Computed values

| compound | symmetry | case | method | remark | result | lab value |
|---|---|---|---|---|---|---|
| La2CCl2 | P-3m1 | - | DFT (LDA) | - | calculated band gap 0.41 eV | - |
| Ta2IrCo3Ni2 | Cmmm | - | AM05 | - | density of states within about 0.2 eV of the Fermi level 0.680 states/eV per atom; spin polarisation near the Fermi level -46.39 %; largest spin moment on one atom 0.452 μB | - |
| intermetallic CoPtAgCu | Pmm2 | - | DFT (LDA) | - | net magnetic moment 0.43 μB per atom | - |
| Ti2SnSSe5 | Cm | - | r²SCAN+D3(BJ) | - | mean distance from the Ti site to its 6 nearest neighbours 2.552 Å | - |
| intermetallic Ti4FeAl5 | P4/mmm | - | DFT (LDA) | - | density of states within about 0.2 eV of the Fermi level 0.938 states/eV per atom | - |
| PbMgSe2 (lead magnesium selenide) | C2/m | - | DFT-HSE06 | - | calculated band gap 1.22 eV | - |
| ordered In0.6Al0.4P | C2/m | - | DFT-HSE06 | - | calculated band gap 0.00 eV | In0.6Al0.4P (alloy, P63mc): band gap 2.23 eV (nanostructure, 300 K, photoluminescence) |
| Mg2SnGe2O8 | C2/m | - | DFT-HSE06 | - | formation energy -2.05 eV per atom | - |
| BaCu2SiSe4 | I222 | +0.8% [100] uniaxial strain | r²SCAN-L | - | calculated band gap 0.96 eV | unstrained BaCu2SiSe4 (trigonal): band gap 2.62 eV (single crystal) |
| ordered Cs0.25Rb0.75GdTe2 | R-3m | - | DFT-r2SCAN | - | lowest optical phonon at the zone centre (negative if imaginary) 42.31 cm⁻¹ | - |
| ordered Ga0.6Al0.4P0.4Sb0.6 | I-4m2 | +4.5% shear, axes [110] and [001] | M11-L | - | calculated band gap 0.74 eV | - |
| MgCdC2N4 | R-3m | - | DFT-PBEsol | without LO-TO splitting | highest zone-center phonon frequency 2244 cm⁻¹ | - |
| ordered W0.75Mo0.25Mn2 | P3m1 | - | MACE-MPA-0 (machine-learned potential) | - | lowest optical phonon at the zone centre (negative if imaginary) 59.98 cm⁻¹ | - |
| alpha-tungsten hexachloride | - | at 3 GPa | HSE06+D3 | - | volume 22.9 Å³ per atom | WCl6 (R-3) at ambient pressure: volume 25.50 Å³/atom (diffraction) |
| intermetallic HfNi2Ru4Zn | Amm2 | ε_biax = -0.75% in the (001) plane | DFT-HSE06 | - | density of states within about 0.2 eV of the Fermi level 0.634 states/eV per atom; energy relative to the unstrained cell 1.656 meV/atom; mean in-plane stress, positive in tension -2.492 GPa | - |
| YSc2Ge4 (yttrium scandium germanide) | Immm | - | PET-OMat-S (machine-learned potential) | - | formation energy -0.69 eV per atom | - |